Calculated properties

Crystal, Symmetry, Case, experiment, Method, Result
B2 ScAg, Pm-3m, -, "melting point 1523 K (polycrystal, DTA on heating)", DFT-PBEsol, density of electronic states g(E) within roughly 0.2 eV on either side of the Fermi level 0.826 states/eV per atom; mean magnitude of the group velocity on the Fermi surface 4.466 10⁵ m/s; melting temperature Tm 1512 K
AlCuLa2, P4/mmm, "ε_[001] = -0.5%, uniaxial", -, vdW-DF-cx, density of electronic states g(E) within roughly 0.2 eV on either side of the Fermi level 0.882 states/eV per atom; mean magnitude of the group velocity on the Fermi surface 3.235 10⁵ m/s; E(ε) − E(0) 0.086 meV per atom; stress along the uniaxial loading direction (positive for tension) -0.184 GPa